DFT results

Formula & Symmetry & System & measured & Method & Remark & Result \\
\hline
Pb$_{2}$TiHfO$_{6}$ & No. 25 & neutral O-site vacancy (V$_{\mathrm{O}}$) (site 4 of 5), 30-atom supercell & - & DFT-LDA & - & average outward breathing displacement of the defect's nearest neighbours 0.183 Å; largest host-atom relaxation distance 0.268 Å \\
Au$_{2}$Pb & No. 227 & substitutional Al impurity at the Pb site (Al$_{\mathrm{Pb}}$), substitution level 1/8 & - & DFT (PBEsol) & - & ΔE$_{sub}$ 0.63 eV \\
RuCoAl$_{4}$(11$\bar{2}$0) & No. 166 & slab thickness = 4.1 Å & - & DFT (PBEsol) & doubtful: it includes the strain energy of another functional's geometry & surface energy γ 1.62 J m-2 \\
Ti$_{2}$NbCN$_{2}$(10$\bar{1}$0) & No. 164 & slab thickness = 7.9 Å & - & DFT (PBE) & - & mean nearest-neighbor separation 2.027 Å; z$_{max}$ − z$_{min}$ of the slab's atomic positions 6.916 Å; shortest interatomic distance 1.926 Å \\
NbW & No. 65 & - & - & DFT (PBE) & - & cell volume per atom 16.9 Å³ per atom \\
Cd5HgS6 & Cm & neutral S vacancy (site 3 of 6), 24-atom cell & - & DFT-LDA & - & calculated largest gap near E$_{F}$ 1.265 eV; calculated highest occupied to lowest unoccupied eigenvalue gap 1.265 eV \\
H4Pb2CuO4Cl2 & P4mm & neutral O vacancy, 26-atom cell & - & DFT (PBEsol) & doubtful & net spin magnetisation per cell 2 μ_B; maximum local spin moment 0.601 μ_B \\
B19 WIr(100) & - & slab thickness = 11.1 Å & - & r2SCAN meta-GGA & - & surface energy γ 2.84 J m-2 \\
In$_{2}$AlNSb$_{2}$(100) & No. 119 & slab thickness = 8.2 Å & - & DFT (PBE) & - & mean density of states in a window of roughly ±0.2 eV centred on E$_{F}$ 0.156 states/eV per atom \\
Ga3AsSb2 & I-4m2 & (100) surface, 6.3 Å film & - & DFT (PBE) & doubtful: it includes the strain energy of another functional's geometry & surface energy γ 0.49 J m-2 \\
Hg$_{2}$STe & No. 160 & substitutional Au impurity at the Hg site (Au$_{\mathrm{Hg}}$) (next to 3 S and 1 Te), substitution level 1/14 & - & DFT (PBEsol) & doubtful: it includes the strain energy of another functional's geometry & ΔE$_{sub}$ 0.78 eV \\
Cd$_{2}$HgZn$_{2}$S$_{5}$ & No. 160 & - & - & HSE03 & - & calculated largest gap near E$_{F}$ 1.454 eV; calculated highest occupied to lowest unoccupied eigenvalue gap 1.454 eV \\
WGeSi & No. 12 & - & - & PET-OMAD-S (machine-learned potential) & - & bulk elastic modulus 199 GPa \\
In$_{3}$Ga$_{2}$P$_{3}$As$_{2}$(100) & No. 44 & slab thickness = 6.2 Å & - & RPBE & doubtful: it includes the strain energy of another functional's geometry & surface energy γ 0.50 J m-2 \\
Li$_{2}$Si & No. 166 & neutral Li-site vacancy (V$_{\mathrm{Li}}$) (11-fold site), supercell of 24 atoms, under silicon-rich conditions & - & r2SCAN meta-GGA & - & formation energy E$_{f}$ 0.83 eV \\
Li$_{4}$AgCl$_{3}$Br$_{2}$ & No. 71 & - & - & DFT (PBEsol) & - & cell volume per atom 18.7 Å³ per atom \\
NaLiTa2O6 & R3 & Nb substituting for Ta (site 1 of 2), 1 in 8 & - & HSE06@PBE & - & calculated largest gap near E$_{F}$ 5.156 eV; calculated highest occupied to lowest unoccupied eigenvalue gap 5.156 eV \\
FeS & - & substitutional Bi impurity at the Fe site (Bi$_{\mathrm{Fe}}$) in a sheet, dopant: Bi, 25% & - & HSE06 hybrid DFT & doubtful & net spin magnetisation per cell 3 μ_B; maximum local spin moment 3.319 μ_B \\
In$_{5}$As$_{2}$Sb$_{3}$(100) & No. 119 & slab thickness = 6.9 Å & - & PET-OMAD-S (machine-learned potential) & - & surface energy γ 0.47 J m-2 \\
alpha-AgF$_{2}$ & No. 61 & - & volume = 13.80 Å³/atom (diffraction) & PBE+D3 & - & cell volume per atom 14.1 Å³ per atom \\
Sc$_{2}$Ge$_{2}$Se$_{5}$ & No. 164 & ultrathin sheet, 1 layer thick & - & DFT-LDA & doubtful: it includes the strain energy of another functional's geometry & formation energy -0.98 eV per atom \\
B1 RbBr(001) & - & slab thickness = 6.8 Å & - & SCAN & - & EA 1.09 eV \\
MgSn$_{3}$O$_{4}$ & No. 38 & - & - & r2SCAN meta-GGA & - & harmonic mean of the directional hole effective masses 0.939 m_e \\
alpha-GeSe & - & ultrathin sheet, 2-layer stack & GeSe (Pnma): smallest direct gap = 1.52 eV (nanostructure, 4 layers, diffuse reflectance) & HSE06@PBE & - & calculated E$_{g}$^dir 1.447 eV \\